Simulation summary

Crystal, Space group, System, measured, Method, Remark, Result
trigonal MgLaCo2P2, P-3m1, -, -, HSE06, -, volume 15 Å³ per atom
monoclinic ZrTeS4, P2/m, -, -, rev-vdW-DF2, -, energy of formation -0.9 eV per atom
monoclinic Sn5SiN8, Pm, -, -, LDA, doubtful: it includes the strain energy of another functional's geometry, energy of formation -0.1 eV per atom
rhombohedral In7P2As3Sb2, R3m, -, -, PBEsol, without LO-TO splitting, top optical phonon 303 cm⁻¹
tetragonal GaAl4N5, I4/m, P = 8 GPa, -, WC, -, computed smallest direct gap 3.996 eV
Sc2Zr2Cd, I4/mmm, -, -, PBEsol, -, computed band gap 0.0 eV
cubic ScAuGe, F-43m, uniaxial strain ∥ [111]: -1.6%, -, GW (G0W0@HSE06), -, computed smallest direct gap 1.152 eV
stannite Cu2CdGeSe4, I-42m, +0.8% uniaxial strain along [100], -, r2SCAN+D3(BJ)-ATM, -, volume 23 Å³ per atom
CaSe2, C2/c, -, -, MACE-MPA-0 (machine-learned potential), doubtful, energy of formation -1.3 eV per atom
monoclinic VMoSb4, Cm, -, -, PBEsol, -, lowest optical phonon at the zone centre (negative if imaginary) 92.52 cm⁻¹
trigonal LuZr2N3, P-3m1, -, -, HSE06, -, energy of formation -1.9 eV per atom
thortveitite-type Y2Si2O7, -, -, -, PBEsol, -, static permittivity 9
monoclinic InGaPBi, Cc, -, -, r2SCAN, -, lowest optical phonon at the zone centre (negative if imaginary) 43.47 cm⁻¹
monoclinic W2Re2TeSSe6, Pm, -, -, rVV10, -, energy of formation -0.2 eV per atom
tetragonal Al3PAs2, I-4m2, -1% equibiaxial strain in (001), -, PBEsol, -, computed band gap 1.2 eV
D019 Fe3Sn, P6_3/mmc, "ε_biax = +2.4% in the (0001) plane, all other strains zero", -, MACE-MPA-0 (machine-learned potential), -, "energy relative to the unstrained cell 10.46 meV/atom; mean in-plane stress, positive in tension 4.657 GPa"
monoclinic CsLiZrBr4Cl2, C2, -, -, SG4, doubtful, mean electron mass 3.53 electron masses
tetragonal Mg8Cu2AlZn, P422, uniaxial strain ∥ [001]: -0.5%, -, r2SCAN, -, lattice constant a 6.647 Å; lattice constant c 5.118 Å; density 3.039 g/cm³; mean distance to the nearest neighbour 2.697 Å; shortest distance from Mg to its first shell of neighbours 2.766 Å; longest distance from Mg to its first shell of neighbours 3.574 Å
tetragonal TaNb2Ga, P4/mmm, -, -, PBEsol, without LO-TO splitting, top optical phonon 228 cm⁻¹
tetragonal PbSiP2, I-42d, using the CdSiP2 cell parameters, -, PBEsol, -, computed band gap 0.0 eV
monoclinic Cu2CdSiSe2Te2, C2, -, -, PET-MAD-S 1.6 (machine-learned potential), -, volume 25 Å³ per atom
Mg2Cd4S3Se3, P3m1, at 3 GPa, -, PBEsol, -, volume 24 Å³ per atom
tetragonal LaMnGe, P4/nmm, -, "ordered moment = 2.41 μB (for Mn, 280 K, neutron powder diffraction)", PBEsol+SOC, -, "density of states within about 0.2 eV of the Fermi level 0.815 states/eV per atom; largest spin moment on one atom 1.996 μB; largest orbital moment on one atom, in size 0.015 μB"
trigonal MnPd2O6, P-31m, -, -, MS2, -, largest spin moment on one atom 2.681 μB